DFT results

[optB88-vdW] NiO in Fm-3m: isotropic shear modulus = 79.6 GPa, isotropic Young's modulus = 211 GPa, isotropic Poisson's ratio = 0.325, elastic constant C11 = 357 GPa, elastic constant C12 = 122 GPa, elastic constant C13 = 122 GPa [measured: shear modulus = 84 GPa (298 K, fully dense), Young's modulus = 231.9 GPa (single crystal, 298 K), Poisson's ratio = 0.28 (single crystal, 298 K), C11 = 334 GPa (read from graph), C12 = 125 GPa (NaCl-type, 296 K)]
[DFT-PBEsol] Heusler SnCuRh2: volume = 14 Å³/atom [measured: volume = 14.51 Å³/atom (diffraction)]
[r2SCAN+rVV10] zinc blende InSb: calculated least direct gap = 0.11 eV [measured: band gap = 0.18 eV (zincblende, 298 K)]
[B3LYP] CeVO4 in I41/amd: spin moment of Ce = 0.95 μB
[optB88-vdW] fluorite-type CoSi2: longitudinal speed of sound = 7.24 km/s, transverse speed of sound = 3.60 km/s, Debye temperature = 508 K [measured: Debye temperature = 520 K (calorimetric, low-temperature specific heat)]
[rev-vdW-DF2] GaFeCo2 in Fm-3m: lattice constant a = 5.683 Å [measured: a = 5.737 Å (298 K)]
[r2SCANh] MoSi2-type CuHf2: lattice constant a = 3.157 Å, lattice constant c = 11.226 Å [measured: a = 3.17, c = 11.133 Å (diffraction)]
[revPBE] alpha-CsCl in Pm-3m: elastic constant C33 = 27.1 GPa, elastic constant C44 = 1.7 GPa, elastic constant C66 = 1.7 GPa [measured: C44 = 8.04 GPa (CsCl type, single crystal, 298 K, adiabatic)]
[MACE-MPA-0 (a learned potential that was trained on PBE), at its own relaxed structure and not DFT's] CsCl-type RhSc: formation energy = -1.0 eV/atom [measured: formation enthalpy = -189 kJ/mol]
[RPBE] rutile TiO2 in P42/mnm: elastic constant C33 = 452 GPa, elastic constant C44 = 111 GPa, elastic constant C66 = 197 GPa [measured: C33 = 480 GPa (rutile, 298 K), C44 = 125 GPa (rutile, single crystal, 293 K), C66 = 192 GPa]
[DFT-PBEsol] MnCoNiLi3O6 in C2 (remark: the highest of several in any direction): LO phonon at Γ = 622 cm⁻¹
[revPBE+D3] hexagonal MnHoO3 in P63cm (remark: 4f moments left out): spin moment of Mn = 3.06 μB [measured: ordered moment = 3.1 μB (for Mn, roughly, at 2 K, by neutron diffraction, on a powder)]
[DFT-HSE06] Sn3MgCs2Se8 in P212121 (remark: it relaxed far from the starting structure): calculated band gap = 2.5 eV [measured: band gap = 1.92 eV (orthorhombic)]
[PBE0] Ho2Ba3P4S16 in Pbcn: lattice constant a = 19.299 Å, lattice constant b = 10.370 Å, lattice constant c = 12.694 Å [measured: a = 19.088, b = 10.248, c = 12.565 Å (293 K, diffraction, on the paper's own axes)]
[r2SCAN+D3] rhombohedral Sb in R-3m: isotropic shear modulus = 29.3 GPa, isotropic Young's modulus = 70.6 GPa, isotropic Poisson's ratio = 0.205, elastic constant C11 = 105 GPa, elastic constant C12 = 25.3 GPa, elastic constant C13 = 22.7 GPa [measured: shear modulus = 20.4 GPa, Young's modulus = 80 GPa (293 K), Poisson's ratio = 0.33 (rhombohedral, polycrystal, derived from measured elastic moduli), C11 = 101.3 GPa (single crystal, 295 K), C12 = 34.5 GPa (single crystal, 295 K), C13 = 29.2 GPa (single crystal, 295 K)]
[HSEsol] NaSi3BO8 in P-1: bulk modulus = 74 GPa [measured: bulk modulus = 69.8 GPa (triclinic feldspar, B ordered in T1o, single crystal, 300 K, high-pressure single-crystal X-ray diffraction)]